Calculated properties

Q: What does r²SCAN give for Al<sub>10</sub>TaTi (space group R-3, rhombohedral) (-1.5% biaxial strain in the (11-20) plane)?
A: The unit-cell edge length c is 26.20 Å, the volumetric mass density is 4.423 g/cm^3, the ⟨d<sub>NN</sub>⟩ is 2.710 Å, the shortest bond length from Ta to its first coordination sphere is 2.731 Å, the maximum distance from Ta to its first-shell neighbors is 2.895 Å and the ε<sub>⊥</sub> (normal to the (11-20) plane) is 1.016 %.

Task: estimate the HSE06+D3 result for N (space group P42/mnm) (at 1 GPa).
Answer: unit-cell edge length c 5.078 Å, volumetric mass density 1.287 g/cm^3 and ⟨d<sub>NN</sub>⟩ 1.101 Å
As measured, N (solid) at ambient pressure has a density of 1035 kg/m³ (4.35 K).

Q: What does r²SCAN give for Mo<sub>3</sub>Ti (space group R-3m, rhombohedral) (+1.5% biaxial strain in the (11-20) plane)?
A: The unit-cell edge length c is 2.833 Å, the volumetric mass density is 8.763 g/cm^3, the ⟨d<sub>NN</sub>⟩ is 2.698 Å, the shortest bond length from Mo to its first coordination sphere is 2.698 Å, the maximum distance from Mo to its first-shell neighbors is 2.833 Å and the ε<sub>⊥</sub> (normal to the (11-20) plane) is -1.469 %.

Q: What does r²SCAN give for Ag<sub>2</sub>Al<sub>4</sub>IrPt (space group P4mm, tetragonal) (+3% uniaxial strain along [100])?
A: The unit-cell edge length c is 13.89 Å, the volumetric mass density is 9.732 g/cm^3, the ⟨d<sub>NN</sub>⟩ is 2.677 Å, the shortest bond length from Al to its first coordination sphere is 2.581 Å, the maximum distance from Al to its first-shell neighbors is 3.092 Å and the average strain perpendicular to the loading direction is -1.340 %.

Q: What does r²SCAN give for AlMo<sub>3</sub>Nb<sub>3</sub>Ta (space group R3, rhombohedral) (-0.75% biaxial strain in the (11-20) plane)?
A: The unit-cell edge length c is 8.805 Å, the volumetric mass density is 9.650 g/cm^3, the ⟨d<sub>NN</sub>⟩ is 2.619 Å, the shortest bond length from Mo to its first coordination sphere is 2.538 Å, the maximum distance from Mo to its first-shell neighbors is 3.172 Å and the ε<sub>⊥</sub> (normal to the (11-20) plane) is 0.690 %.

Q: What does r²SCAN give for Sn<sub>2</sub>YZn (space group P4/nmm, tetragonal) (+3.6% uniaxial strain along [100])?
A: The unit-cell edge length c is 9.784 Å, the volumetric mass density is 6.889 g/cm^3, the ⟨d<sub>NN</sub>⟩ is 2.961 Å, the shortest bond length from Zn to its first coordination sphere is 2.775 Å, the maximum distance from Zn to its first-shell neighbors is 3.322 Å and the average strain perpendicular to the loading direction is -1.020 %.

Q: What does r²SCAN give for corundum-type vanadium sesquioxide (space group R-3c, rhombohedral) (+2% uniaxial strain along [11-20])?
A: The unit-cell edge length c is 13.95 Å, the volumetric mass density is 4.938 g/cm^3, the ⟨d<sub>NN</sub>⟩ is 1.960 Å, the shortest bond length from O to its first coordination sphere is 1.955 Å, the maximum distance from O to its first-shell neighbors is 2.081 Å and the average strain perpendicular to the loading direction is -0.871 %.
When unstrained V2O3 (R-3c) is measured, the density is 4.85 g/cm³. When unstrained V2O3 (corundum, R-3c) is measured, a = 4.952, c = 14.005 Å (298 K).

Q: What does HSE give for Cs<sub>2</sub>O<sub>8</sub>SrTe<sub>2</sub> (space group R-3m, rhombohedral) (remark: doubtful: two programs disagree under PBEsol)?
A: The unit-cell edge length c is 23.25 Å and the mean distance d<sub>avg</sub> of the 4 nearest atoms from the Te site is 1.812 Å.

Q: What does r²SCAN give for Au4B (space group R-3m) (-1.6% biaxial strain in the (0001) plane) (remark: doubtful)?
A: The unit-cell edge length c is 15.68 Å.

Q: What does r²SCAN give for Co<sub>12</sub>NbTaTi<sub>2</sub> (space group P4/mmm, tetragonal) (+1.6% uniaxial strain along [100])?
A: The unit-cell edge length c is 3.553 Å, the volumetric mass density is 9.753 g/cm^3, the ⟨d<sub>NN</sub>⟩ is 2.507 Å, the shortest bond length from Co to its first coordination sphere is 2.495 Å, the maximum distance from Co to its first-shell neighbors is 2.571 Å and the average strain perpendicular to the loading direction is -0.518 %.

Q: What does GGA-PBEsol give for MnRbTe<sub>2</sub> (space group I-4m2, tetragonal) (remark: doubtful)?
A: The unit-cell edge length c is 14.10 Å.
When it is measured, a = 4.539, c = 15.055 Å (single crystal, single-crystal X-ray diffraction).

Q: What does r²SCAN give for CuO (cupric oxide) (space group R3m, rhombohedral) (remark: doubtful: two programs disagree under PBEsol)?
A: The unit-cell edge length c is 23.84 Å.

Q: What does r²SCAN give for AgCuN<sub>4</sub>Sb<sub>2</sub> (space group I-4, tetragonal) (remark: doubtful)?
A: The unit-cell edge length c is 9.314 Å and the mean distance d<sub>avg</sub> of the 4 nearest atoms from the Sb site is 2.021 Å.

Task: estimate the GGA-PBEsol result for Al<sub>2</sub>Te<sub>5</sub> (space group C2/m, monoclinic) (remark: doubtful).
Answer: unit-cell edge length c 5.191 Å
Experiment gives it a = 13.593, b = 4.153, c = 9.839 Å (cell quoted from ICSD 78941, on the paper's own axes).

Task: estimate the r²SCAN result for Li2SnF6 (space group P321) (-1% biaxial strain in the (10-10) plane).
Answer: unit-cell edge length c 4.589 Å

Q: What does r²SCAN give for NaLaTi<sub>2</sub>O<sub>6</sub> (sodium lanthanum titanate) (space group P4/mmm, tetragonal) (+2% biaxial strain in the (100) plane)?
A: The unit-cell edge length c is 7.983 Å, the volumetric mass density is 4.884 g/cm^3, the ⟨d<sub>NN</sub>⟩ is 2.104 Å, the shortest bond length from La to its first coordination sphere is 2.670 Å, the maximum distance from La to its first-shell neighbors is 2.745 Å and the ε<sub>⊥</sub> (normal to the (100) plane) is -1.236 %.

Q: What does r²SCAN give for AuBiIn<sub>2</sub>Se<sub>2</sub> (space group I-4m2, tetragonal) (remark: doubtful: two programs disagree under PBEsol)?
A: The unit-cell edge length c is 18.41 Å.

Q: What does r²SCAN give for Hf<sub>2</sub>NSc (space group P6<sub>3</sub>/mmc, hexagonal) (-3% biaxial strain in the (10-10) plane)?
A: The unit-cell edge length c is 15.19 Å, the volumetric mass density is 10.26 g/cm^3, the ⟨d<sub>NN</sub>⟩ is 2.440 Å, the shortest bond length from Hf to its first coordination sphere is 2.217 Å, the maximum distance from Hf to its first-shell neighbors is 2.273 Å and the ε<sub>⊥</sub> (normal to the (10-10) plane) is 1.663 %.

Q: What does r²SCAN give for AlB2-type niobium diboride (+3.6% biaxial strain in the (10-10) plane)?
A: The unit-cell edge length c is 3.438 Å, the volumetric mass density is 6.510 g/cm^3, the ⟨d<sub>NN</sub>⟩ is 1.995 Å, the shortest bond length from B to its first coordination sphere is 1.761 Å, the maximum distance from B to its first-shell neighbors is 1.833 Å and the ε<sub>⊥</sub> (normal to the (10-10) plane) is -1.656 %.
Experiment gives unstrained NbB2 (AlB2 type, P6/mmm) a = 3.086, c = 3.318 Å. Experiment gives unstrained NbB2 (P6/mmm) a density of 6.9 g/cm³.

Q: What does GGA-PBEsol give for CFe<sub>2</sub>Ga (space group P-6m2, hexagonal) (-2% biaxial strain in the (10-10) plane)?
A: The unit-cell edge length c is 11.55 Å, the volumetric mass density is 7.941 g/cm^3, the ⟨d<sub>NN</sub>⟩ is 2.046 Å, the shortest bond length from Ga to its first coordination sphere is 2.529 Å, the maximum distance from Ga to its first-shell neighbors is 2.875 Å and the ε<sub>⊥</sub> (normal to the (10-10) plane) is 2.205 %.

Q: What does HSE give for RbNiO6I (space group P312)?
A: The unit-cell edge length c is 6.471 Å, the volumetric mass density is 4.455 g/cm^3, the ⟨d<sub>NN</sub>⟩ is 1.978 Å, the shortest bond length from Rb to its first coordination sphere is 2.878 Å and the maximum distance from Rb to its first-shell neighbors is 2.878 Å.

Task: estimate the GGA-PBEsol result for NaVS2 (space group R3m) (+1% uniaxial strain along [11-20]) (remark: not the ground state).
Answer: unit-cell edge length c 19.88 Å, volumetric mass density 3.253 g/cm^3, ⟨d<sub>NN</sub>⟩ 2.517 Å, shortest bond length from S to its first coordination sphere 2.417 Å, maximum distance from S to its first-shell neighbors 2.429 Å and average strain perpendicular to the loading direction -0.535 %
Measurements on unstrained NaVS2 (R3m) find a = 3.346, c = 21.02 Å (diffraction).

Q: What does r²SCAN give for Mg<sub>3</sub>Se<sub>2</sub>SnTe<sub>2</sub> (space group R3m, rhombohedral) (+2.4% biaxial strain in the (11-20) plane)?
A: The unit-cell edge length c is 41.81 Å, the volumetric mass density is 4.869 g/cm^3, the ⟨d<sub>NN</sub>⟩ is 2.868 Å, the shortest bond length from Te to its first coordination sphere is 2.912 Å, the maximum distance from Te to its first-shell neighbors is 3.135 Å and the ε<sub>⊥</sub> (normal to the (11-20) plane) is -1.775 %.

Q: What does r²SCAN give for B<sub>2</sub>O<sub>6</sub>PbSn (space group R-3, rhombohedral) (remark: doubtful: two programs disagree under PBEsol)?
A: The unit-cell edge length c is 16.90 Å and the mean distance d<sub>avg</sub> of the 6 nearest atoms from the Sn site is 2.057 Å.